TASK gives the (100) facet of dimagnesium tricarbide (Mg₂C₃) in Pnnm, no. 58 (10.5 Å thick layer) an ionization energy of 4.6 eV.
r2SCAN predicts that manganese ditelluride (MnTe₂) in P-3m1, no. 164 has a density of states N(E) averaged over approximately EF ± 0.4 eV of 0.376 states/eV per atom, a spin polarization near the Fermi level of 63.44 % and a maximum local spin moment of 3.764 μ_B. As measured, MnTe2 (cubic, Pa-3) has an ordered moment of 5 μB (for Mn, 4.2 K).
HSE06 predicts that Sb substituting for Zn in CdZnGeO₄ in Imma, no. 74 (1 out of 4) (remark: doubtful: it includes the strain energy of another functional's geometry) has a substitution energy of 3.5 eV.
r2SCAN predicts that Ba substituting for Rb in RbO₃I in R3m, no. 160 (25% Ba-doped) has a cell parameter a of 6.269 angstrom, a unit-cell parameter c of 7.856 angstrom, a ⟨dNN⟩ (dopant site, 12-fold coordination) of 3.109 angstrom and a ΔV_atom/V_atom of -3.933 %.
v2-sregTM gives Sb substituting for Mo (11-fold site) in Mo₃Al₈ in C2/m, no. 12 (1 out of 9) a density of states N(E) averaged over approximately EF ± 0.4 eV of 0.308 states/eV per atom.
r2SCAN gives Ag substituting for Pt (next to 4 Co, 4 Mn, 2 Ni and 2 Pt) in Mn₃Co₂Pt₂Ni₅ in Pm, no. 6 (1 out of 4) (remark: doubtful: the cell isn't fully relaxed) a substitution energy of 1.5 eV.
EAM (force field) predicts that PtPd2Cu in Cmcm has a wavenumber of the lowest-lying optical phonon at the Brillouin zone centre (negative if imaginary) of 76.06 cm^-1.
PET-OMAD-S (machine-learned potential) gives the (001) facet of Pd₂Au₂Ag₃ in C2/m, no. 12 (12.5 Å thick layer) a surface formation energy of 1.3 J m⁻².
PBEsol predicts that ordered AcLa₂O₄I₀.₅Br₀.₅ in I4/mmm, no. 139 has a hole effective mass mh* harmonically averaged over directions of 1.653 mₑ and an enthalpy of mixing ΔH_mix from the P4/mmm end members AcLa₂O₄I and AcLa₂O₄Br of 0.940 meV atom⁻¹.
TASK predicts that the (010) surface of In4GaP4As in Imm2 (8.2 Å film) has an electron affinity of 3.4 eV.
r2SCAN gives the (11-20) facet of beta-tin monotelluride (17.8 Å thick layer) an ionization energy of 4.4 eV.
r2SCAN+rVV10 predicts that the (010) facet of FeSeS in P2₁/c, no. 14 (13.8 Å thick layer) has a theoretical minimum direct energy gap of 0.586 eV.
r2SCAN predicts that a neutral Al-on-Ag antisite in TiAgAl2 in I-4m2 (36-atom cell, from the pure elements) has an energy of formation of -1.1 eV.
HSE06 predicts that Ag4AlGaB2S8 in C2 has a ρ of 4.465 g/cc, a mean nearest-neighbour (NN) spacing of 2.134 angstrom, a cell parameter a of 7.923 angstrom, a length of lattice vector b of 9.556 angstrom, a unit-cell parameter c of 7.922 angstrom and a conventional-cell β of 90.00 deg.
PET-OMat-S (machine-learned potential) predicts that eta-trimanganese dinitride in I4/mmm, no. 139 (remark: not the ground state) has an E_form of -0.3 eV per atom. Experiment gives it a formation enthalpy of -194 kJ/mol (give or take 0.016, for the composition Mn₃N₁.₉₅, by oxide melt solution calorimetry).
SevenNet-l3i5 (machine-learned potential) gives a freestanding sheet of TiCrCl₆ an average in-plane Young's modulus of the sheet of 23.72 N/m.
PBEsol predicts that SrIr₂In₂ in P4/nmm, no. 129 has a theoretical energy gap of 0.0 eV.
LDA predicts that Hf₅W in Cmmm, no. 65 has a V/N of 20 Å^3/atom.
HSE06 predicts that the (11-20) facet of Ti₂CAs in R-3m, no. 166 (4.8 Å thick layer) has a density of states N(E) averaged over approximately EF ± 0.2 eV of 0.339 states/eV per atom.
PBEsol gives NbVP in P31m, no. 157 a density of states N(E) averaged over approximately EF ± 0.4 eV of 0.615 states/eV per atom.
r2SCAN+rVV10 predicts that Ta₂Pd₉Ni in P4/mmm, no. 123 has a density of states N(E) averaged over approximately EF ± 0.4 eV of 0.352 states/eV per atom, a spin polarization near the Fermi level of -36.41 % and a maximum local spin moment of 1.182 μ_B.
LDA predicts that a neutral vacancy on the Al sublattice (13-fold site) in CoAl₃ in Cmcm, no. 63 (24-site supercell, μ_Co at the Co-rich limit) (remark: doubtful: it includes the strain energy of another functional's geometry) has an energy of formation of 1.3 eV.
r2SCAN+SOC predicts that a neutral vacancy on the Al sublattice in ordered In₀.₆Al₀.₄As₀.₂Sb₀.₈ in C2, no. 5 (30-atom supercell, referenced to the pure elements) (remark: doubtful: it includes the strain energy of another functional's geometry) has an energy of formation of 3.0 eV.
PBEsol gives the (100) facet of Ba₃Pd₇In₂ in C2/m, no. 12 (4.7 Å thick layer) a theoretical energy gap of 0.0 eV.